r²SCAN run on TlBiNiMnO₆ in Pc finished: theoretical band gap = 0.96 eV
r²SCAN run on Na₂In₂Bi₂Sb₅As in Pm finished: theoretical band gap = 0.13 eV
HSE06 run on TlNbO₃ (thallium metaniobate) in P4mm finished: theoretical band gap = 2.10 eV
r²SCAN run on PrRh2SbN in Cmcm (remark: 4f levels left out) finished: theoretical band gap = 0.00 eV
r²SCAN run on InGaAl5Sb5As2 in P1 finished: theoretical band gap = 1.42 eV
HSE06 run on 1T-platinum disulphide finished: theoretical band gap = 0.79 eV [measured: band gap = 0.95 eV]
HSE06 run on Be₂B₂O₅ in Cmc2₁ finished: theoretical band gap = 9.53 eV
GW (G0W0 from r²SCAN) run on LiAl₂PS₂ in I4̄m2, start: r²SCAN finished: theoretical band gap = 3.89 eV
HSE06 run on YInSe₂ in R3̄m finished: theoretical band gap = 1.17 eV
G0W0 with spin-orbit coupling run on Cs₂SnBr₂Cl₄ in I4/mmm finished: theoretical band gap = 4.69 eV
HSE06 run on LiAl₄O₅(OH)₃ in R3m finished: theoretical band gap = 7.44 eV
r²SCANh run on CuScS₂ in P3m1 finished: theoretical band gap = 1.77 eV [measured: band gap = 1.8 eV (optical absorption)]
HSE06 run on Ag₂CdO₄ in I4₁/amd finished: theoretical band gap = 1.98 eV
DD-RSH-CAM with spin-orbit coupling run on BeGaAsTe in P3m1 finished: theoretical band gap = 1.10 eV
HSE06 run on half-Heusler TiNiPb in F-43m finished: theoretical band gap = 0.44 eV
HSE06 run on AgMnO₄ (silver(I) permanganate) in I4₁/a finished: theoretical band gap = 1.40 eV
HSE06 run on Cu₂Zn₂SiS₂Cl₂ in I4̄m2 finished: theoretical band gap = 2.69 eV
HSE06 run on K₂ReN₃ in Cmcm finished: theoretical band gap = 1.41 eV
DD-RSH-CAM with spin-orbit coupling run on NaCuSiS3 in Cc finished: theoretical band gap = 4.31 eV
HSEsol run on RbLiMg₇Te₆Se₂ in P3m1 finished: theoretical band gap = 3.26 eV
DD-r²SCANH with spin-orbit coupling run on KGeNbO5 in Pna21 finished: theoretical band gap = 6.53 eV
r²SCAN run on Co3B4 in P-4m2 finished: theoretical band gap = 0.00 eV
HSE06 run on K₃GeBS₅ in P1̄ finished: theoretical band gap = 3.71 eV
r²SCAN run on Ti₆AuIn in Pm3̄ finished: theoretical band gap = 0.00 eV